Simulation summary

1. trigonal yttrium palladium zinc germanide Y$_{3}$PdZn$_{3}$Ge$_{2}$ (P31m): mBEEF density of states within about 0.4 eV of the Fermi level 0.363 states/eV per atom
2. rhombohedral Mg$_{2}$SeTe (R3m), substitutional Cl impurity at the Se site, 1/16 substitution: PBEsol substitution energy 0.96 eV
3. hexagonal Hf-Zr-Ti compound Hf$_{6}$ZrTi$_{2}$ (P6/mmm), (10$\bar{1}$0) slab, 16.8 Å thick film: vdW-DF3-opt2 density of states within about 0.2 eV of the Fermi level 1.280 states/eV per atom
4. orthorhombic Cd$_{2}$HgS$_{2}$Se (Cmc2$_{1}$): SevenNet-l3i5 (machine-learned potential) lowest optical phonon at the zone centre (negative if imaginary) 28.24 cm⁻¹
5. monoclinic ZrTi$_{3}$S$_{4}$Se$_{4}$ (Cm): r2SCAN+D3(BJ) (remark: doubtful: the cell and its end members may not have kept one structure) energy of mixing from ZrSSe and TiSSe in the P63mc structure 19.34 meV/atom
6. monoclinic barium strontium palladium telluride BaSrPd$_{2}$Te$_{2}$ (Pc): optB88-vdW hole mass (harmonic mean over directions) 0.453 m_e
7. MgCuAs (P63mc): BEEF-vdW (remark: doubtful: it includes the strain energy of another functional's geometry) formation energy -0.29 eV/atom
8. tetragonal vanadium molybdenum fluoride VMoF$_{6}$ (P4/mmm): PET-OMat-S (machine-learned potential) volume 16.8 Å³/atom
9. inverse Heusler Fe$_{2}$CoGe, (110) slab, 6.0 Å thick film: PBEsol work function 4.84 eV
10. trigonal Mg-Hf-Pt compound Mg$_{2}$HfPt$_{3}$ (P$\bar{3}$m1), (10$\bar{1}$0) slab, 3.9 Å thick film: r2SCAN+D3(BJ)-ATM (remark: doubtful) density of states within about 0.2 eV of the Fermi level 0.231 states/eV per atom
11. orthorhombic Ba-Pt-Au compound Ba$_{2}$Pt$_{5}$Au$_{5}$ (Pmmm), substitutional Pd impurity at the Au site (6-fold site), 1/10 substitution: HSE06 density of states within about 0.4 eV of the Fermi level 0.374 states/eV per atom
12. Fe5B2Si (I4/mcm), Mg substituting for Si, 1 in 4: r2SCAN+rVV10 (remark: doubtful: it includes the strain energy of another functional's geometry) substitution energy 2.91 eV
13. Mg6Te5Se (C2/m): PBEsol formation energy -0.89 eV/atom
14. Rb2TeCl6 (I4/m), Sb substituting for Te, 1 in 4: DD-RSH-CAM computed gap between filled and empty levels 2.179 eV, net spin moment of the cell 1 μB, largest spin moment on one atom 0.263 μB
15. TlCuMnSe2 (I-4m2), neutral Mn-on-Cu antisite, 25-atom cell: PBEsol (remark: not the ground state; doubtful: the moment doesn't fit the electron count, so bands are partly filled on this k-mesh) net spin moment of the cell 27.27 μB, largest spin moment on one atom 3.965 μB
16. post-perovskite CaIrO$_{3}$: BLYP (remark: doubtful) net magnetic moment 0.10 μB/atom; vs measured: saturation moment per atom 0.008 μB (polycrystal, 5 K, SQUID magnetometry)